Calculations on lanthanum yttriate (LaYO₃) (P3m1) (+2% (0001) biaxial strain) with PBEsol yield an energy relative to the unstrained cell of 8.809 meV/atom and a mean in-plane stress, positive in tension of 4.842 GPa. Calculations on BST 50/50 (BaSrTi₂O₆) (Amm2) (uniaxially strained by -3% along [001]) with PBEsol (remark: without LO-TO splitting) yield a top optical phonon of 701 cm-1. Calculations on a sheet of As1 Fe2 I1 with HSE06 yield a largest spin moment on one atom of 3.211 μB. With GFN1-xTB (tight binding), we obtain for LiBi8InTe14 (P2/m) (-1.5% uniaxial strain along [010]) an energy relative to the unstrained cell of 0.609 meV/atom and a uniaxial stress, positive in tension of -0.450 GPa. Calculations on ordered AlSe₀.₅S₀.₅ (P-6m2) (in the Ga₂SeS lattice) with r2SCAN+rVV10 (remark: without LO-TO splitting) yield a top optical phonon of 484 cm-1. Calculations on a sheet of TaSe2 with MACE-MPA-0 (machine-learned potential) (remark: without LO-TO splitting) yield a top optical phonon of 235 cm-1. Calculations on MgSnS₂ (magnesium tin sulfide) (P4/nmm) (external pressure of 2 GPa) with r2SCAN+rVV10 yield a lattice constant a of 4.870 Å, a lattice constant c of 7.995 Å, a density of 3.628 g/cm³, a mean distance to the nearest neighbour of 2.567 Å, a shortest distance from Mg to its first shell of neighbours of 2.442 Å and a longest distance from Mg to its first shell of neighbours of 2.442 Å. With PBE, we obtain for LuCo₂SnGe (lutetium cobalt tin germanide) (I4mm) an energy of formation of -0.38 eV/atom. Calculations on ordered Mg₀.₅Zn₀.₅O (P4/mmm) with PBEsol yield a calculated band gap of 1.52 eV. As measured, Mg0.5Zn0.5O (alloy, P63mc) has a band gap of 4.5 eV (film). Calculations on paratellurite (tellurium(IV) oxide) with RPBE yield a calculated smallest direct gap of 2.765 eV. As measured, it has a smallest direct gap of 3.79 eV (alpha-TeO2 (paratellurite), powder, diffuse reflectance spectroscopy). With Stillinger-Weber (force field), we obtain for Zn₂HgS₃ (zinc mercury sulfide) (P3m1) (remark: without LO-TO splitting) a top optical phonon of 458 cm-1. Calculations on SnO2 (P6222) with PBEsol yield a lattice constant a of 5.982 Å, a lattice constant c of 6.584 Å, a density of 3.679 g/cm³, a mean distance to the nearest neighbour of 1.934 Å and a shortest distance from Sn to another atom of 1.934 Å. In experiments on SnO2 (cassiterite, P42/mnm), the density is 6.99 g/cm³ (gem-quality mineral). With r2SCAN, we obtain for Pb2 Se1 Te2 Zn1 (I4mm) (remark: doubtful) a density of states within about 0.2 eV of the Fermi level of 0.067 states/eV per atom. With PBE, we obtain for a sheet of TiMo3S6Se2 (+1% biaxial strain in its plane) (remark: doubtful) an electron affinity of 5.78 eV. Calculations on Zr₃NbC₄ (zirconium niobium carbide) (R-3m) (+0.5% (0001) biaxial strain) with PET-OMAD-S (machine-learned potential) yield a volume of 12.3 Å³/atom. Calculations on As1 In2 N1 (Pmm2) with LDA yield an energy of formation of -0.10 eV/atom.